MACE-MPA-0 (machine-learned potential) run on TiCoPtGa (I4̄m2), at 4 GPa finished: volume = 13.6 Å³ per atom
mBEEF run on CrB-type YGe finished: volume = 22.7 Å³ per atom
GGA-PBEsol run on La₃Zn₂Ge (Cmmm) finished: volume = 25.2 Å³ per atom
PBE0-1/3 run on MnTe (Cmc21), +1.6% uniaxial strain along [100] finished: volume = 32.8 Å³ per atom; vs experiment: unstrained MnTe (P63/mmc): volume = 25.20 Å³/atom (diffraction)
CAM-B3LYP run on SrNbOsGa (F4̄3m) finished: volume = 18.2 Å³ per atom
vdW-DF2 run on LaInS₂ (R3m) finished: volume = 31.9 Å³ per atom
r²SCAN+D3(BJ) run on WTiS3Te (P3m1) finished: volume = 20.1 Å³ per atom
HSE run on SrLaAg₂Ga₂ (P3̄m1), +2.4% [112̄0] uniaxial strain finished: volume = 25.7 Å³ per atom